Calculated properties

Task: estimate the r²SCAN result for NbPdSi [Pnma].
Answer: modulus of elasticity in shear 90 GPa and E 235 GPa

Q: What does r2SCAN+U give for Ni$_{9}$O$_{10}$ [C2/m]?
A: The ρ is 6.39 g/cc, the energy relative to competing phases is 52 meV atom⁻¹ and the total DOS at the Fermi energy is 0.23 per eV per atom.

Q: What does r²SCAN give for CdZrO$_{3}$ [R3c]?
A: The formation energy from the elements is -2.71 eV per atom.

Task: estimate the PBE result for Nb$_{7}$Sb [P4/mmm].
Answer: theoretical E$_{g}$ 0.00 eV

Q: What does r²SCAN give for Hf3ZrOs4 [I4/mmm]?
A: The ρ is 16.77 g/cc, the energy relative to competing phases is 1 meV atom⁻¹, the cohesion energy is 7.89 eV per atom and the total DOS at the Fermi energy is 0.13 per eV per atom.

Task: estimate the r²SCAN result for ZrTiAgZn [F$\bar{4}$3m].
Answer: magnetization M 0.00 μ_B/atom

Q: What does r2SCAN+U+rVV10 give for LiMnPO$_{4}$·3H$_{2}$O [P3]?
A: The theoretical smallest direct gap is 4.28 eV.

Q: What does r²SCAN give for Na$_{3}$Pu$_{2}$F$_{12}$ [P1]?
A: The formation energy from the elements is -3.42 eV per atom.

Task: estimate the r2SCANh result for Fr$_{2}$SiS$_{3}$ [C2/m].
Answer: atomic volume 36.4 Å3/atom

Q: What does PBE give for HfRuSb [F$\bar{4}$3m]?
A: The atomic volume is 21.1 Å3/atom.

Task: estimate the r²SCAN result for Rb(ClO$_{4}$)Ne [F$\bar{4}$3m].
Answer: ρ 3.04 g/cc, energy relative to competing phases 39 meV atom⁻¹ and cohesion energy 2.53 eV per atom

Q: What does PBE give for ScNbGa [I4/mmm]?
A: The atomic volume is 19.4 Å3/atom.

Task: estimate the HSE06 result for tetragonal AgBe₂InTe₄ [I4̄2m, No. 121].
Answer: theoretical E$_{g}$ 1.66 eV

Task: estimate the r²SCAN result for W$_{2}$CoBe$_{2}$ [Immm].
Answer: magnetization M 0.00 μ_B/atom

Task: estimate the r2SCAN+rVV10 result for GaZrTe [P-3m1].
Answer: formation energy from the elements -0.80 eV per atom

Q: What does r2SCAN+D4 give for YAlCO [P6$_{3}$mc]?
A: The atomic volume is 13.3 Å3/atom.

Task: estimate the HSE06 result for SrSi(PO$_{4}$)$_{2}$ [C2/m].
Answer: theoretical smallest direct gap 7.63 eV

Q: What does HSE06 give for perovskite BaZrS3 [Pnma]?
A: The theoretical E$_{g}$ is 1.82 eV.
In the lab, BaZrS3 (Pnma) shows a band gap of 1.81 eV (distorted perovskite, ceramic, 300 K, photoluminescence).

Task: estimate the r²SCAN result for PtSiS [P2$_{1}$].
Answer: magnetization M 0.00 μ_B/atom

Q: What does r2SCAN+U give for AcFeO$_{3}$ [Pm$\bar{3}$m]?
A: The modulus of elasticity in shear is 103 GPa and the E is 261 GPa.

Task: estimate the r2SCAN+rVV10 result for EuCuBi [P6$_{3}$/mmc].
Answer: ρ 9.19 g/cc, energy relative to competing phases 53 meV atom⁻¹, cohesion energy 3.66 eV per atom and total DOS at the Fermi energy 0.17 per eV per atom

Q: What does r²SCAN give for KNaSe [Pnma]?
A: The magnetization M is 0.00 μ_B/atom.

Task: estimate the r²SCAN result for Bi$_{2}$InO$_{6}$ [P4$_{2}$/mnm].
Answer: ρ 8.28 g/cc, energy relative to competing phases 37 meV atom⁻¹, cohesion energy 3.88 eV per atom and total DOS at the Fermi energy 0.18 per eV per atom

Q: What does r2SCAN+rVV10 give for stibiocolumbite (NbSbO$_{4}$)?
A: The formation energy from the elements is -2.35 eV per atom.

Task: estimate the r2SCAN+D3 result for Ta$_{3}$SI$_{4}$Br$_{3}$ [P3m1].
Answer: magnetization M 0.00 μ_B/atom

Q: What does HSE06 give for zinc-blende CoO?
A: The formation energy from the elements is -1.49 eV per atom.
When CoO (Fm-3m) is measured, the formation enthalpy is -237.9 kJ/mol.

Task: estimate the r2SCAN+rVV10 result for NaCuTe [P4/nmm].
Answer: ρ 5.36 g/cc, energy relative to competing phases 28 meV atom⁻¹ and cohesion energy 3.15 eV per atom

Q: What does r²SCAN give for LiBaP$_{7}$ [Ama2]?
A: The magnetization M is 0.00 μ_B/atom.

Q: What does rev-vdW-DF2 give for ordered AuI$_{0.75}$Cl$_{0.25}$ [Imm2]?
A: The atomic volume is 32.5 Å3/atom.

Q: What does r²SCAN give for La$_{3}$Ir$_{2}$Au [R$\bar{3}$c]?
A: The atomic volume is 26.5 Å3/atom.

Task: estimate the PBE result for Na$_{2}$Te [Fm$\bar{3}$m].
Answer: ρ 2.92 g/cc and cohesion energy 2.47 eV per atom
In experiments on Na2Te (Fm-3m), the density is 2.9 g/cm³ and the cohesive energy is 2.52 eV per atom (heats of formation).

Task: estimate the r2SCAN+U result for Li2FeO3 [Immm].
Answer: magnetization M 0.00 μ_B/atom